Calculated properties

Calculations on ZnSiAs2 (P-4m2, #115) with DFT-HSE06 yield a calculated band gap of 0.9 eV. In experiments on ZnSiAs2 (chalcopyrite, I-42d), the band gap is 1.7 eV (300 K, direct).
Calculations on BaCa2O3 (P-3m1, #164) with DD-RSH-CAM with spin-orbit coupling yield a calculated band gap of 5.2 eV.
With DFT-HSE06, we obtain for double perovskite Ba2YSbO6 a calculated band gap of 5.7 eV.
Calculations on Mg3MoN4 (Pmn21) with DD-RSH-CAM with spin-orbit coupling yield a calculated band gap of 5.1 eV.
Calculations on Ca2Au6Ge3 (R-3c, #167) with DFT-r2SCAN yield a calculated band gap of 0.0 eV.
With DFT-r2SCAN, we obtain for Tc5Si3 (I4/mcm) a calculated band gap of 0.0 eV.
Calculations on Li2Co3O6 (Cc) with r²SCAN+U+rVV10 yield a calculated band gap of 1.5 eV.
With DFT-r2SCAN, we obtain for Nd4ZnS3 (I4/mmm, #139) (remark: 4f levels left out) a calculated band gap of 0.0 eV.
With DFT-HSE06, we obtain for larnite (Ca2SiO4) a calculated band gap of 6.7 eV.
Calculations on Na3VO4 (Pmn21, #31) with TASK yield a calculated band gap of 5.0 eV.
With r²SCANh, we obtain for Na2NbO2(AsO4) (C2/c) a calculated band gap of 4.8 eV.
With HSEsol, we obtain for Cs2HgSe2 (I4/mmm) a calculated band gap of 2.7 eV. In the lab, Cs2HgSe2 (Pbam) shows an optical gap of 3.0 eV (at an unstated temperature, by diffuse reflectance, on a powder).
With DFT-r2SCAN, we obtain for SrCa2Lu6O12 (P-6, #174) a calculated band gap of 3.4 eV.
Calculations on Sr2YNbO6 (P21/c) with an optimally tuned hybrid with spin-orbit coupling yield a calculated band gap of 5.6 eV. Measurements on Sr2YNbO6 (P21/c) find a band gap of 3.9 eV (powder, diffuse reflectance).
With DFT-HSE06, we obtain for LN-type ZnTiO3 a calculated band gap of 4.6 eV. In experiments on ZnTiO3 (R-3), the band gap is 3.06 eV.
With G0W0 with spin-orbit coupling, we obtain for orthorhombic SrPbO3 a calculated band gap of 1.6 eV. In the lab, it shows a band gap of 1.76 eV (optical).
Calculations on LuPdSn (P-62m, #189) with DFT-r2SCAN yield a calculated band gap of 0.0 eV.
With DFT-HSE06, we obtain for HfH2S (R3m, #160) a calculated band gap of 1.0 eV.
Calculations on V3S4 (C2/m, #12) with DFT-HSE06 yield a calculated band gap of 0.3 eV.
With DD-r²SCANH with spin-orbit coupling, we obtain for YTa3O9 (P21/m) a calculated band gap of 5.6 eV.
With GW (G0W0 from r²SCAN), we obtain for LiSiB (F-43m, #216) (start: r²SCAN) a calculated band gap of 0.8 eV.
Calculations on Sr6Y2Al4O15 (C2) with DFT-HSE06 yield a calculated band gap of 5.7 eV.
With an optimally tuned hybrid with spin-orbit coupling, we obtain for RaAl(BO3)F2 (P-62c, #190) a calculated band gap of 9.7 eV.
With DFT-HSE06, we obtain for BaLa2PdO5 (P4/mbm, #127) a calculated band gap of 4.3 eV.
Calculations on chalcopyrite BeSiSb2 (I-42d, #122) with HSE06+D3 yield a calculated band gap of 0.8 eV.
Calculations on TmCoO3 (Pnma) with DFT-HSE06 (remark: 4f levels left out) yield a calculated band gap of 3.2 eV.
Calculations on wurtzite-derived Zn3WN4 with G0W0 with spin-orbit coupling yield a calculated band gap of 3.8 eV. Measurements on it find a band gap of 4.0 eV (powder, diffuse reflectance).
With r²SCAN+rVV10, we obtain for Hg3ZrS2Cl6 (P21/c, #14) a calculated band gap of 3.1 eV.
Calculations on NaScHfO4 (Pmc21, #26) with DFT-HSE06 yield a calculated band gap of 5.8 eV.
Calculations on Ca6RuO8 (Fm-3m, #225) with DFT-HSE06 yield a calculated band gap of 2.1 eV.
With DD-RSH-CAM with spin-orbit coupling, we obtain for ordered Ga1.5Al0.5O3 (P-1, #2) a calculated band gap of 6.3 eV. Experimentally, Ga1.5Al0.5O3 (alloy, monoclinic beta, C2/m) has a band gap of 5.15 eV (film, XPS energy loss onset).
With DFT-HSE06, we obtain for CuCo4GaSe8 (F-43m, #216) a calculated band gap of 0.9 eV.